First-principles data

We ran DFT-LDA on CaPb2 in R-3m and found that its K_0 is 39 GPa.
We ran HSE06 hybrid DFT on CuMgZr in P4/nmm and found that its K_0 is 69 GPa.
We ran DFT (PBEsol) on Pb2SnSTeSe in Cm and found that its K_0 is 43 GPa.
When Hg3Zn4Te7 in Cm is calculated with HSE06 hybrid DFT, the K_0 is 44 GPa.
When rhombohedral ClOY is calculated with PET-OMAD-S+D3(BJ) (machine-learned potential), the K_0 is 51 GPa.
We ran SevenNet-0 (machine-learned potential) on Co3GeO4 in I-42m and found that its K_0 is 103 GPa.
When Li4CoSn2S7 in C2 is calculated with MACE-MPA-0 (machine-learned potential), the K_0 is 34 GPa.
When TaNb2Co8Al in R3m is calculated with MACE-MPA-0 (machine-learned potential), the K_0 is 221 GPa.
We ran PET-OMat-S (machine-learned potential) on CuO6RuSr3 in C2/c and found that its K_0 is 98 GPa.
When As2GaIn5Sb4 in Pm is calculated with PET-OMAD-S (machine-learned potential), the K_0 is 55 GPa.
When GaGeY in P6_3/mmc is calculated with PET-OMAD-S (machine-learned potential), the K_0 is 75 GPa.
When MnO6Sr2W in P2_1/c is calculated with CHGNet 0.3.0 (machine-learned potential) (remark: not the ground state), the K_0 is 109 GPa.
When AlSc3 in Pm-3m is calculated with DFT (PBEsol), the K_0 is 68 GPa.
When B2 NpTe is calculated with MACE-MPA-0 (machine-learned potential), the K_0 is 67 GPa. Experiment gives NpTe (Fm-3m) a bulk modulus of 62 GPa.
We ran HSE06 hybrid DFT on fluorite-type H2La and found that its K_0 is 66 GPa. Experiment gives it a bulk modulus of 66.7 GPa (at room temperature, by high-pressure x-ray diffraction).
We ran MACE-MPA-0 (machine-learned potential) on ordered Hf0.5Ti0.5VPd6 in I4/mmm and found that its K_0 is 179 GPa.